crystal & space group & case & theory & result & observed \\
\hline
Ag18PdN6Se5O18 & P1, no. 1 & - & r²SCAN & bulk modulus B 58 GPa & - \\
NbAl intermetallic & Cmmm, no. 65 & (111) surface & r²SCAN & work function 4.51 eV & - \\
ZnHfN2 (zinc hafnium nitride) & P3m1, no. 156 & - & HSE & theoretical smallest direct band-gap energy Eg,dir 3.78 eV; theoretical band gap with SOC 3.31 eV & - \\
tetragonal Cu2S & - & - & HSE & theoretical smallest direct band-gap energy Eg,dir 1.89 eV & Cu2S (monoclinic low chalcocite, P21/c): smallest direct gap 1.47 eV (nanostructure, film, UV-visible reflectance) \\
ordered AlSb0.125P0.875 & F-43m, no. 216 & - & r²SCAN & mean atomic volume 21.5 Å^3/atom & - \\
CeNBr & P4/nmm, no. 129 & H interstitial (H_i) & the study of a defect (r2SCAN, against HSE06's band edges, with one trapped carrier's self-interaction removed) & defect formation energy for a midgap Fermi level, minimized over the allowed atomic chemical potentials 0.73 eV & - \\
cubic spinel ZnIn2O4 & - & face: (1 1 1) & r2SCAN+U & surface energy of the most stable (111) termination 1.39 J m⁻² & - \\
CaO2 & C2/c & - & r2SCAN0 & theoretical band gap 6.77 eV & - \\
Mn16FeCr7O32 & P-1 & - & HSE & heat of formation -2.10 eV atom⁻¹ & - \\
3R-NbS2 & R3m, no. 160 & - & r2SCAN+rVV10 & exfoliation energy 22.29 meV/Å² & - \\
Hf2NiAl8 intermetallic & P4/mmm, no. 123 & - & r²SCAN & shear modulus μ 72 GPa; E-modulus 180 GPa & - \\
FeNi5Al2 intermetallic & P4/mmm, no. 123 & - & r²SCAN & shear modulus μ 89 GPa; E-modulus 231 GPa & - \\
Cd4ZnTe5 & I-4 & (121) surface & r²SCAN & surface energy per unit area 0.39 J m⁻² & - \\
NaBa4B3N6 & Im-3m & - & r²SCAN & theoretical band gap 2.58 eV & - \\
rock-salt CaS(100) surface & - & - & r2SCAN+rVV10 & surface energy per unit area 0.63 J m⁻² & - \\
Cs2NaSmF6 & Fm-3m & - & r²SCAN & shear modulus μ 20 GPa; E-modulus 51 GPa & - \\
TiRuO4 (titanium ruthenium oxide) & Cmmm, no. 65 & - & r²SCAN & bulk modulus B 252 GPa & - \\
Tb2CuGe3 (terbium copper germanide) & Fmmm, no. 69 & - & r²SCAN & heat of formation -0.76 eV atom⁻¹ & - \\
ZrTi2Ga4 intermetallic & I4/mmm, no. 139 & - & r²SCAN & bulk modulus B 124 GPa & - \\
KAlO2 (potassium aluminum oxide) & I-42d, no. 122 & - & DD-RSH-CAM & theoretical band gap 8.40 eV & - \\
double perovskite Ba2NiMoO6 & Fm-3m & - & r2SCAN+U (on a learned potential's structures, which DFT didn't relax again where its forces were small, with any size correction from that potential's own relaxations) & oxygen vacancy migration energy for three-dimensional diffusion 1.49 eV & - \\
BaGa2As2 (barium gallium arsenide) & P2_1/c, no. 14 & - & HSE & HSE06 hole complexity factor 4.1; smallest principal hole effective mass (HSE06) 0.44 m_e; HSE06 hole effective mass along the heaviest direction 0.96 m_e; minimum same-k energy spacing between the topmost valence band and the next near the valence band maximum in HSE06 0.07 eV; assured HSE06 complexity factor for holes 4.1; assured hole density-of-states effective mass (HSE06) 1.50 m_e & - \\
Ga4V2O9 (gallium vanadium oxide) & C2/m, no. 12 & gap: HSE06, wavelength: 589, thickness: 500 & r2SCAN+U with independent particles and HSE06's gap, at long wavelengths & independent-particle refractive index in the long-wavelength limit 1.93; Δn(ω→0) in the IPA 0.056 & - \\
Hf3Zn3O & Fd-3m & - & r2SCAN+rVV10 & shear modulus μ 91 GPa; E-modulus 226 GPa & - \\